First-principles data

DFT-PBEsol predicts that chalcopyrite AGS (space group I$\bar{4}$2d) has a bulk modulus of 73 GPa. When it is measured, the bulk modulus is 60 GPa (chalcopyrite).
PET-OMAD-S (machine-learned potential) predicts that Ca4SeS3 (space group Pm-3m) has a bulk modulus of 58 GPa.
DFT-PBEsol gives HfCu$_2$Al (space group Fm$\bar{3}$m) (constrained to the TiCu$_2$Al lattice) a bulk modulus of 213 GPa.
DFT-PBEsol gives NbRuPtAl (space group P4mm) a bulk modulus of 227 GPa.
DFT-PBEsol predicts that CsCl-type LaHg (space group Pm-3m) has a bulk modulus of 59 GPa.
PET-OMAD-S (machine-learned potential) predicts that B1 lead(II) selenide (under 4 GPa pressure) has a bulk modulus of 66 GPa. In the lab, PbSe (clausthalite, Fm-3m) at ambient pressure shows a bulk modulus of 54 GPa.
PET-OMAD-S (machine-learned potential) predicts that PdAsSe (space group P2$_1$3) has a bulk modulus of 103 GPa.
DFT-PBEsol predicts that BAlP$_2$ (space group P$\bar{4}$m2) has a bulk modulus of 116 GPa.
DFT-PBEsol predicts that LaGa$_2$ (space group P6/mmm) has a bulk modulus of 74 GPa.
PET-OMAD-S (machine-learned potential) predicts that Al$_4$As$_3$Sb (space group I$\bar{4}$2m) has a bulk modulus of 62 GPa.
PET-OMAD-S (machine-learned potential) gives CaSr$_2$Bi$_2$ (space group P$\bar{3}$m1) a bulk modulus of 29 GPa.
DFT-PBEsol gives TiTaNbC$_3$ (space group I4mm) a bulk modulus of 312 GPa.
PET-OMAD-S (machine-learned potential) gives LiIrGa2 (space group Fm-3m) (at 9 GPa) a bulk modulus of 171 GPa.
PET-OMat-S (machine-learned potential) predicts that AgTaW2 (space group Cmm2) (remark: doubtful: the cell is unstable against strain in DFT) has a bulk modulus of 191 GPa.
MACE-MPA-0 (machine-learned potential) gives TaRhCo2 (space group P4/mmm) a bulk modulus of 266 GPa.
DFT (LDA) gives CsCl-type PdCa (space group Pm-3m) a bulk modulus of 74 GPa.
DFT-PBEsol predicts that Hf2VB6 (space group R-3m) has a bulk modulus of 269 GPa.
PET-OMAD-S (machine-learned potential) predicts that zinc-blende silicon carbide has a bulk modulus of 213 GPa. In experiments on SiC (F-43m), the bulk modulus is 225 GPa (zinc blende (3C, beta), quoted earlier experiment).
PET-OMAD-S (machine-learned potential) gives Ga$_2$InP$_3$ (space group P3m1) a bulk modulus of 72 GPa.
DFT-PBEsol gives Ti$_2$NbTaN$_4$ (space group Cmmm) a bulk modulus of 323 GPa.
DFT-PBEsol gives Sr$_2$SeS (space group P4/mmm) a bulk modulus of 49 GPa.
DFT (LDA) gives Heusler YPd$_2$Sn a bulk modulus of 137 GPa.
PET-OMAD-S (machine-learned potential) predicts that NbSiC$_2$ (space group P$\bar{4}$m2) has a bulk modulus of 199 GPa.
PET-OMAD-S (machine-learned potential) predicts that In$_3$NAs$_2$ (space group I$\bar{4}$m2) has a bulk modulus of 71 GPa.
PET-OMat-S (machine-learned potential) gives PtSnO$_2$ (space group R$\bar{3}$m) a bulk modulus of 111 GPa.
PET-OMAD-S (machine-learned potential) predicts that Ga$_2$BP$_3$ (space group P3m1) has a bulk modulus of 98 GPa.
PET-OMAD-S (machine-learned potential) predicts that Rh$_3$Pt (space group Pm$\bar{3}$m) has a bulk modulus of 299 GPa.
DFT-PBEsol gives SrHgO2 (space group R-3m) (+0.75% biaxial strain in the (0001) plane) a bulk modulus of 60 GPa.
PET-OMAD-S (machine-learned potential) predicts that Ag$_3$Pt (space group Pm$\bar{3}$m) has a bulk modulus of 145 GPa.
DFT (LDA) predicts that NaAgCl$_2$ (space group P4/mmm) has a bulk modulus of 51 GPa.
DFT-PBEsol predicts that LiZnP (lithium zinc phosphide) (space group F$\bar{4}$3m) has a bulk modulus of 70 GPa.
DFT-PBEsol predicts that Al$_2$AsSb (space group P$\bar{4}$m2) ((001) in-plane biaxial strain of -2%) has a bulk modulus of 67 GPa.